First-principles data

PBE+D3(BJ) run on GaAlO3 (gallium aluminum oxide) (R32), neutral V_O (site 2 of 2), 40-atom cell, from the pure elements (remark: doubtful: it includes the strain energy of another functional's geometry) finished: formation energy = 6.3 eV
PBE+D3(BJ) run on VMn3O8 (R-3m), sheet, 1 layer finished: work function = 6.6 eV
HSE06@PBE run on WS2 (P63/mmc), sheet, 1 layer finished: computed band gap = 2.5 eV; vs experiment: WS2 (single layer 1H, P63/mmc): band gap = 2.4 eV (monolayer, film)
PBEsol run on (11-20) L11 NiCu surface (R-3m), 4.9 Å film finished: work function = 4.6 eV
HSE06 run on Zn5S4Te (I-4m2), (100) surface, 5.9 Å film finished: computed smallest direct gap = 2.398 eV
PBE run on TiIrO4 (titanium iridium oxide) (Pmmm), N_O (next to 1 Ir and 2 Ti), 1 in 16 finished: substitution energy = 3.7 eV
PBE run on LuYIr6B2C2 (P-6m2) finished: density = 15.26 g/cm³, mean distance to the nearest neighbour = 2.364 Å, lattice constant a = 5.391 Å, lattice constant c = 6.324 Å, mean distance from B to its 6 nearest neighbours = 2.218 Å, mean distance from C to its 6 nearest neighbours = 2.218 Å
PBE run on WSSe (R3m), nanosheet, 3 layers finished: computed band gap = 0.3 eV; vs experiment: WSSe (R3m): optical gap = 1.84 eV (film, 1 layer, photoluminescence band centre)
PBE run on ZrTi intermetallic (P-3m1), (10-10) facet, 5.3 Å film (remark: doubtful: it includes the strain energy of another functional's geometry) finished: surface energy = 1.7 J/m²
revPBE run on Ta2Si (I4/mcm) finished: density of states within about 0.2 eV of the Fermi level = 0.532 states/eV per atom
HSE06 run on YScInN3 (Imm2), (010) surface, 9.5 Å film finished: computed smallest direct gap = 2.594 eV
PBEsol run on Zr6CN5 (C2/m) finished: volume = 12 Å³ per atom
PBEsol run on SnGeO4 (Pnc2), neutral V_Ge, 24-atom cell finished: computed widest gap near the Fermi level = 1.517 eV, computed gap between filled and empty levels = 0.029 eV
LDA run on (010) MoGeSi surface (Fdd2), 11.0 Å film finished: density of states within about 0.2 eV of the Fermi level = 0.671 states/eV per atom
PBEsol+D3 run on dilithium metasilicate (Li2SiO3) (Cmc21), (110) facet, 4.7 Å film finished: computed band gap = 3.9 eV
PBE run on cobalt monoaluminide (CoAl) (P213), neutral Al_Co, 32-atom cell finished: mean outward shift of the defect site's first shell of neighbours = 0.038 Å, largest shift of a host atom = 0.148 Å